* Co in Fm-3m, spins ferromagnetic: PBE average DOS within approximately ±0.4 eV of the Fermi level 1.142 states/eV per atom, spin polarisation near the Fermi level -69.26 %, maximum spin magnetic moment on a single atom 1.677 Bohr magnetons, Drude ħω_p (rms average over x, y and z) 7.452 eV, ρ_0λ averaged over transport directions 4.572 10⁻¹⁶ Ω m² [observed: Co (P63/mmc): plasma energy 3.97 eV (Drude fit by eye to infrared optical constants), product of resistivity and mean free path 12.2 10⁻¹⁶ Ω m² (film, by Fuchs' model, Fuchs-Sondheimer fit of resistivity against thickness); Co (cubic close-packed (fcc), nanocrystalline, Fm-3m): ordered moment 1.8 μB (film, 21.6 nm, for Co, 300 K, SQUID magnetometry)]
* Ge3Si in C2/m, +3% uniaxial strain along [001]: LDA strain-induced change in total energy 8.158 meV per atom, σ (uniaxial, tension positive) 3.954 GPa